| crystal | symmetry | system | experiment | functional | remark | highest-frequency Γ mode without LO–TO splitting [cm-1] |
|---|---|---|---|---|---|---|
| NbRu$_{2}$Al | P4/mmm, no. 123 | - | - | MACE-MPA-0 (machine-learned potential) | without LO-TO splitting | 350 |
| CaGeSeO6 | P312 | - | - | PBEsol | without LO-TO splitting | 711 |
| Na$_{2}$HgGeS$_{4}$ | I$\bar{4}$2m, no. 121 | - | - | PET-OMAD-S+D3(BJ) (machine-learned potential) | without LO-TO splitting | 398 |
| PtGe$_{3}$SSe$_{3}$ | Cm, no. 8 | - | - | r²SCAN | doubtful: it relaxed to a cell whose proportions differ from the given one's by over 8%; without LO-TO splitting | 287 |
| RuWO$_{5}$ | Amm2, no. 38 | - | - | PET-OMat-S (machine-learned potential) | without LO-TO splitting | 894 |
| cubic ScB$_{12}$ | - | - | - | PET-OMat-S (machine-learned potential) | without LO-TO splitting | 1090 |
| Al$_{2}$GeSe | I$\bar{4}$2d, no. 122 | - | - | SevenNet-0 (machine-learned potential) | without LO-TO splitting | 305 |
| C10H6Tl2F4N4 | C2/m | at 4 GPa | - | PET-OMat-S+D3(BJ) (machine-learned potential) | without LO-TO splitting | 3245 |
| PbGe2Si5 | Pmm2 | - | - | GFN1-xTB (tight binding) | without LO-TO splitting | 423 |
| B$_{2}$Al$_{10}$AsP$_{7}$Sb$_{4}$ | Cm, no. 8 | - | - | SevenNet-0 (machine-learned potential) | without LO-TO splitting | 718 |
| Ti$_{3}$Se | Cmcm, no. 63 | - | - | PBEsol | without LO-TO splitting | 305 |
| Zr$_{5}$Al$_{2}$B$_{3}$ | R$\bar{3}$m, no. 166 | - | - | PET-OMat-S (machine-learned potential) | without LO-TO splitting | 554 |
| Ni$_{2}$Pd$_{5}$ | C2/m, no. 12 | - | - | MACE-MPA-0 (machine-learned potential) | without LO-TO splitting | 205 |
| In$_{2}$CuVS$_{4}$ | Amm2, no. 38 | - | - | MACE-MPA-0 (machine-learned potential) | doubtful: it relaxed to a cell whose proportions differ from the given one's by over 8%; without LO-TO splitting | 365 |
| Mg4Pb | P-3m1 | - | - | r²SCAN | without LO-TO splitting | 259 |
| C$_{9}$H$_{5}$F$_{3}$MoO$_{3}$ | P1, no. 1 | P = 2 GPa | C9H5F3MoO3 (P1) at ambient pressure: highest zone-centre phonon = 3126 cm⁻¹ (ATR infrared spectroscopy) | r²SCAN+D3(BJ) | without LO-TO splitting | 3300 |